rev-vdW-DF2 run on rock-salt MgS [Fm-3m] finished: calculated smallest direct gap = 3.752 eV
PBE0 run on w-boron nitride finished: calculated smallest direct gap = 10.75 eV; vs measured: BN (hexagonal (layered), P63/mmc): smallest direct gap = 6.42 eV (film, 300 K, photocurrent excitation spectroscopy)
GW (G₀W₀@PBE) run on Janus SnSSe [#156], (0001)-plane biaxial strain: +3%, cell clamped out of plane finished: calculated smallest direct gap = 1.205 eV
HSEsol run on zinc-blende ZnS [F-43m] finished: calculated smallest direct gap = 3.322 eV; vs measured: band gap = 3.6 eV (sphalerite, at Γ)